Simulation summary

According to LDA, the (100) surface of YCoSi (P4/nmm) (5.9 Å film) (remark: doubtful: it includes the strain energy of another functional's geometry) has an E$_{surf}$ of 1.94 J/m².
At the HSE06 level, Al$_{3}$CuNb$_{2}$(10$\bar{1}$0) surface (P6$_{3}$/mmc, no. 194) (13.3 Å thick layer) shows a vacuum work function of 4.17 eV.
According to HISS, lithium hexafluoroplumbate (P$\bar{3}$1m, no. 162) has a calculated electronic band gap of 6.31 eV.
According to MACE-MPA-0 (machine-learned potential), YInCu2Sn2S6 (C2) has a formation energy of -0.71 eV atom⁻¹.
At the PET-OMat-S (machine-learned potential) level, the Cd$_\text{Zn}$ defect in chalcopyrite zinc tin arsenide (I$\bar{4}$2d, no. 122) (1/8 substitution) shows a substitutional energy of 0.35 eV.
According to PBEsol, FeCo5Pt6 (P4/mmm) has a length of lattice vector a of 2.660 Å and a c-axis lattice parameter of 22.07 Å.
According to optPBE-vdW, WC-type ruthenium monoboride(11$\bar{2}$0) surface (5.7 Å thick layer) has a mean density of states in a window of roughly ±0.2 eV centred on E$_{F}$ of 0.700 states/eV per atom.
At the HSE06 level, the Zr$_\text{Sr}$ defect (site 2 of 2) in Ti$_{2}$ScSr$_{3}$O$_{9}$ (P$\bar{3}$m1, no. 164) (1/6 substitution) shows a substitutional energy of -3.93 eV.
At the HSE06 level, Cs2NaTiCl6 (Fm-3m) shows a highest spin magnetic moment among all atomic sites of 0.899 μ_B.
At the MS1 level, PdLa$_{4}$PS$_{2}$ (P2/m, no. 10) shows a formation energy of -1.69 eV atom⁻¹.
At the HSE12s level, a (11$\bar{2}$0)-oriented film of HfYP$_{2}$ (approximately 8 Å thick, indexed in the ordered unit cell, with Lu on the outermost Y sites) shows a calculated electronic band gap of 0.00 eV.
At the PBEsol+D3(BJ) level, a neutral P vacancy (next to 2 Ga and 2 In) in In3GaP4 (I212121) (32-atom cell) shows a calculated max. energy gap near E$_{F}$ of 0.248 eV and a calculated occupied-unoccupied gap of 0.000 eV. In experiments on In0.75Ga0.25P (P63mc), the band gap is 1.6 eV (nanostructure, 10 K, photoluminescence assigned to band-to-band emission).
According to r2SCAN, V substituting for Si in C40 CrSi2 (P6222) (1 in 18) has a substitutional energy of 1.08 eV.
According to SCAN+rVV10, the Ba$_\text{K}$ defect in KCsO$_{2}$ (C2/c, no. 15) (1/8 substitution) (remark: doubtful) has a net spin magnetisation per cell of 0.079 μ_B and a highest spin magnetic moment among all atomic sites of 0.001 μ_B.
According to DD-r2SCANH, a neutral Ga vacancy (site 2 of 2) in Sc3Ga3Al2N8 (Cmm2) (32-atom cell) (remark: doubtful) has a calculated max. energy gap near E$_{F}$ of 1.357 eV.
According to r2SCAN0, Mo$_{2}$S$_{3}$Te (Cm, no. 8) has a calculated electronic band gap of 2.06 eV.
According to PBEsol, Pb substituting for Ga (site 2 of 2) in Ga3Al4BN8 (Cm) (1 in 12) has a substitutional energy of 5.07 eV.
According to BEEF-vdW, Zn$_{2}$Fe$_{2}$OTe$_{3}$ (P222$_{1}$, no. 17) has a mean density of states in a window of roughly ±0.4 eV centred on E$_{F}$ of 0.648 states/eV per atom and a highest spin magnetic moment among all atomic sites of 2.566 μ_B.
According to SevenNet-0 (machine-learned potential), AgPS (Pnma, no. 62) has an average volume per atom of 21.9 Å³ per atom.
According to SG4, the Se$_\text{Te}^{0}$ defect (site 2 of 2) in Sn$_{4}$SeTe$_{3}$ (Cmmm, no. 65) (32-atom supercell, referenced to the pure elements) has a formation energy of -0.33 eV.
According to LDA, Cr$_{2}$V(001) surface (I4/mmm, no. 139) (4.3 Å thick layer) (remark: doubtful) has a vacuum work function of 4.16 eV.
At the SG4 level, a neutral B interstitial in Y5Pd4Ga (P4/mmm) (40-atom cell, from the pure elements) (remark: doubtful: it includes the strain energy of another functional's geometry) shows a formation energy of 0.76 eV.
According to HSEsol, a freestanding sheet of magnesium iodide (P3m1, no. 156) (layer count 4) has an ionization potential of 7.07 eV.
At the r2SCAN level, MoCrAs$_{2}$(010) surface (Pmc2$_{1}$, no. 26) (12.5 Å thick layer) shows a vacuum work function of 3.34 eV.